DFT results

| Crystal | Space group | Method | Remark | Heat of formation [eV per atom] | expt. |
|---|---|---|---|---|---|
| tetragonal V$_{4}$Pd$_{5}$ | I4/mmm | r2SCAN | - | -0.19 | - |
| rhombohedral InGa$_{6}$P$_{7}$ | R3 | LDA | doubtful: it includes the strain energy of another functional's geometry | -0.36 | - |
| hexagonal MnAu$_{3}$ | P6$_{3}$/mmc | optPBE-vdW | not the ground state; doubtful: it includes the strain energy of another functional's geometry | -0.01 | - |
| rhombohedral NiAu$_{3}$As$_{8}$ | R-3 | PBEsol | - | -0.09 | - |
| monoclinic CaMgAuAl | C2/m | optPBE-vdW | doubtful: it includes the strain energy of another functional's geometry | -0.57 | - |
| orthorhombic Pb$_{2}$SnS$_{3}$ | Imm2 | PET-OMat-S (machine-learned potential) | - | -0.51 | - |
| triclinic Hf$_{4}$NbMoC$_{2}$N$_{4}$ | P1 | r2SCAN | - | -1.25 | - |
| Ga4Al4SeSTe10 | P1 | PBEsol | - | -0.38 | - |
| tetragonal InCu$_{5}$Ga$_{2}$ | I4/mmm | mBEEF | doubtful: it includes the strain energy of another functional's geometry | -0.02 | - |
| rhombohedral CdInSbS | R3m | LDA | doubtful: it includes the strain energy of another functional's geometry | -0.30 | - |
| orthorhombic Zr$_{4}$V$_{8}$W$_{4}$C$_{5}$N$_{3}$ | Fmm2 | r2SCAN+SOC | doubtful: it includes the strain energy of another functional's geometry | -0.55 | - |
| orthorhombic Cr$_{2}$NiCN | Cmc2$_{1}$ | SevenNet-0 (machine-learned potential) | - | -0.22 | - |
| GaAl3As3Sb | Amm2 | r2SCAN | - | -0.46 | - |
| RuCoAg2 | P-3m1 | MS-PBEl | doubtful: it includes the strain energy of another functional's geometry | 0.41 | - |
| monoclinic TbH$_{2}$O$_{2}$Cl | P2$_{1}$/m | MACE-MPA-0 (machine-learned potential) | not the ground state | -2.27 | - |
| triclinic Pd$_{8}$CdGa$_{3}$ | P1 | PBEsol | - | -0.54 | - |
| tetragonal Mg$_{2}$Y | I4$_{1}$/amd | LDA | doubtful: it includes the strain energy of another functional's geometry | -0.03 | Mg2Y (P63/mmc): formation enthalpy = -42.61 kJ/mol (calorimetry) |
| tetragonal Mo$_{2}$RhNi | I4/mmm | HSE06 | doubtful: it includes the strain energy of another functional's geometry | -0.01 | - |
| cubic YRu$_{4}$As$_{12}$ | Im-3 | SevenNet-l3i5 (machine-learned potential) | - | -0.44 | - |
| Ca2Ir3Rh | R-3m | PBEsol | - | -0.40 | - |
| K2NaBi | P63/mmc | r2SCAN | - | -0.53 | - |
| Sn2HgS3 | I4/mmm | r2SCAN | - | -0.31 | - |
| Zn4SiGeO8 | I-4 | WC | doubtful: it includes the strain energy of another functional's geometry | -1.81 | - |
| cubic YAl$_{3}$N$_{4}$ | Pm-3m | HSE06 | - | -1.04 | - |